Calculated properties

Pt1 Sc2 Si3 [Amm2, orthorhombic] was studied in r2SCAN, where its magnetization M equals 0.00 μ_B/atom.

Nb2 Se3 [P21/m, monoclinic] was studied in r2SCAN, where its calculated electronic band gap equals 0.00 eV. As measured, it has a band gap of 0 eV (a metal, no gap).

Within r²SCAN+rVV10, Ga11 La6 O28 Ta1 [C2, monoclinic] is found to have a crystallographic density Dx of 6.19 g/cm3, a formation energy ΔEcp relative to the most competing phases of 19 meV/atom and an atomisation energy per atom of 5.99 eV/atom. When La3Ta0.5Ga5.5O14 (alloy, langasite type, P321) is measured, the density is 6.12 g/cm³ (single crystal, 298 K).

Within the study of adsorption in HSE06 (starting from r²SCAN's structures), the (001) surface of Sr5Ni2Bi [I4/mcm] is found to have an energy of hydrogen adsorption with the Heyd–Scuseria–Ernzerhof (HSE06) functional of -0.849 eV, a HSE06 adsorption energy of CO of -1.90 eV and an atomic hydrogen adsorption energy minus CO adsorption energy with the HSE06 hybrid functional of 1.06 eV.

Co1 Mo1 P2 [P63/mmc, hexagonal] was studied in PBEsol, where its shear modulus of elasticity equals 130 GPa and its Young modulus equals 328 GPa.

Helium in an interstitial position (He_i) in Au3 Ca1 Ga3 [P21/m, monoclinic] was studied in r2SCAN, where its interstitial helium binding energy equals -1.36 eV, its partial atomic volume of a single added He atom equals 12.8 Å^3 and its net cell magnetic moment change ΔM for one added He atom equals 0.00 μB.

The (11-20) facet of Ni4 Ti3 Zn1 [R-3m, rhombohedral] (no spin) was studied in r2SCAN, where its work function φ equals 4.19 eV.

Within the study of a defect (r²SCAN+rVV10, against HSE06's band edges), a carbon substitutional on antimony (C_Sb) in O2 Sb2 Sr5 [Ima2, orthorhombic] is found to have an energy of formation of the defect with the Fermi energy at the gap centre, in the growth limit that favours it of 2.65 eV and a mid-gap defect formation energy minimised over sites and allowed chemical potentials of 2.65 eV.

Within HSE06, Bi12 Ge1 O20 [I23, cubic] is found to have a calculated minimum direct band gap of 4.03 eV, a calculated E_gap with SO coupling of 3.35 eV, a crystallographic density Dx of 9.04 g/cm3 and a formation energy ΔEcp relative to the most competing phases of -5 meV/atom. When it is measured, the band gap is 3.25 eV (optical) and the density is 9.222 g/cm³ (theoretical (X-ray) density).

Within r²SCAN+rVV10, Ge2 O1 Sr6 [P21/c, monoclinic] is found to have an E_form of -1.06 eV/atom.

Within r2SCAN, Mn7Os3 [P21] is found to have a mean atomic volume of 14.5 A^3/atom.

Within the study of a defect (r²SCAN, against HSE06's band edges), a nickel substitutional on titanium (Ni_Ti) in ordered Hf0.25Ti0.75O2 [P2/c, monoclinic] is found to have an energy of formation of the defect with the Fermi energy at the gap centre, in the growth limit that favours it of 1.03 eV and a mid-gap defect formation energy minimised over sites and allowed chemical potentials of 0.72 eV.

Within RPBE, the (31-1) facet of N3 Y2 Zr2 [C2/m, monoclinic] is found to have a RPBE adsorption energy of H of -0.77 eV, a RPBE adsorption energy of Cl of -2.73 eV and a RPBE adsorption energy of H relative to that of Cl of 1.96 eV.

KGaTe2 [I-42d] was studied in HSE06+D3, where its calculated minimum direct band gap equals 2.17 eV, its calculated E_gap with SO coupling equals 2.02 eV, its crystallographic density Dx equals 4.53 g/cm3 and its formation energy ΔEcp relative to the most competing phases equals 77 meV/atom.

K1 La2 Nb1 O6 [C2/m, monoclinic] was studied in HSE06, where its calculated minimum direct band gap equals 5.27 eV.

Within r²SCAN+rVV10, the (10-2) facet of Al2 Te6 Zn3 [C2, monoclinic] is found to have a surface energy of 0.50 J m-2.